DFT results

r2SCAN gives ScFeGe (No. 189) (FM state) a magnetic moment per atom of 0.89 μB/atom.
PBEsol predicts that Ni₂MnIn (No. 225) has a magnetic moment per atom of 1.08 μB/atom. As measured, Ni2MnIn (Fm-3m) has a saturation moment per atom of 1.1 μB (powder, ground-state spontaneous magnetisation).
AM05 predicts that FeAuNi₂ (No. 51) has a magnetic moment per atom of 1.08 μB/atom.
PBEsol predicts that Co4FePt3 (I4/mmm) (+3% biaxial strain in the (001) plane) has a magnetic moment per atom of 1.38 μB/atom.
PBEsol predicts that TaNb₂MoCo₈ (No. 160) (biaxially strained by +2% in the (0001) plane) has a magnetic moment per atom of 0.14 μB/atom.
PBE predicts that RuCoPtNi (No. 47) has a magnetic moment per atom of 0.83 μB/atom.
PBEsol gives PdCoNi₂ (No. 187) a magnetic moment per atom of 0.84 μB/atom.
PBE predicts that cobalt (No. 225) has a magnetic moment per atom of 1.67 μB/atom. As measured, it has a saturation moment per atom of 1.753 μB (fcc, 0 K).
LAK predicts that La₃FeAl₂O₉ (No. 123) (remark: doubtful) has a magnetic moment per atom of 0.32 μB/atom.
PBEsol predicts that β-NiMn (+3% shear deformation between [001] and [110]) has a magnetic moment per atom of 2.15 μB/atom.
HSE06 gives Li₂VSe₂ (No. 115) (FM state) a magnetic moment per atom of 0.60 μB/atom.
PBEsol gives LiMnS₂ (No. 166) (remark: not the ground state) a magnetic moment per atom of 1.00 μB/atom.
PBEsol predicts that iron diantimonide (No. 140) (-1% uniaxial strain parallel to [001]) has a magnetic moment per atom of 0.00 μB/atom.
PBE+D3(BJ) gives MoVS₄ (No. 187) (+1% (0001) biaxial strain, out-of-plane dimension fixed) a magnetic moment per atom of 0.13 μB/atom.
PBE gives RuCo₃Si₄ (No. 146) (biaxially strained by +1% in the (0001) plane) a magnetic moment per atom of 0.12 μB/atom.
r2SCAN predicts that Ag₃CoF₆ (No. 148) has a magnetic moment per atom of 0.40 μB/atom.
PBEsol predicts that iron disilicide (No. 69) has a magnetic moment per atom of 0.00 μB/atom.
TPSS predicts that BaNi₂PAs (No. 99) (AFM, alternating (001) planes) has a magnetic moment per atom of 0.00 μB/atom.
PBE+U gives Zn2Cr2Ti2O9 (P-3c1) a magnetic moment per atom of 0.00 μB/atom.
PBE+U gives Ca₄Cr₂O₇ (No. 64) a magnetic moment per atom of 0.00 μB/atom.
r2SCAN predicts that RbV₃O₆F (No. 148) has a magnetic moment per atom of 0.27 μB/atom.
LDA (VWN) predicts that RuCoGeSi (No. 99) (at the lattice parameters of RuIrGeSi) has a magnetic moment per atom of 0.10 μB/atom.
PBE predicts that CoAgAl2 (P4/mmm) (at 6 GPa) has a magnetic moment per atom of 0.11 μB/atom.
PBEsol predicts that VNbO₄ (No. 65) (-1% uniaxial strain parallel to [100]) has a magnetic moment per atom of 0.30 μB/atom.
PBE gives Ca3Ni4Ge4 (I-43m) a magnetic moment per atom of 0.00 μB/atom.
PBEsol gives an isolated sheet of MnFeI₄ (remark: not the ground state) a magnetic moment per atom of 1.50 μB/atom.
r2SCAN gives NaGdO2 (I41/amd) (+1% biaxial strain in the (001) plane) a magnetic moment per atom of 1.75 μB/atom.
r2SCAN predicts that hcp nickel has a magnetic moment per atom of 0.68 μB/atom. Experiment gives Ni (fcc, Fm-3m) a saturation moment per atom of 0.6 μB.
rSCAN predicts that HfV4S5Se5 (P3m1) (at 4 GPa) has a magnetic moment per atom of 0.27 μB/atom.
HSE06 gives Mg₃CuO₄ (No. 221) (at the lattice parameters of Mg₃CdO₄) a magnetic moment per atom of 0.02 μB/atom.
PBE predicts that CoFe (No. 12) has a magnetic moment per atom of 2.19 μB/atom. In experiments on CoFe (ordered CsCl type, Pm-3m), the saturation moment per atom is 2.5 μB (298 K, atomically ordered, approximate value).
PBE predicts that NaTiNb₂O₆ (No. 123) has a magnetic moment per atom of 0.22 μB/atom.